Crystal, Symmetry, observed, Method, Mean atomic volume [Å³/atom]
epsilon-Ti2N, "P42/mnm, tetragonal", volume = 12.37 Å³/atom (diffraction), GFN1-xTB (tight binding), 12.3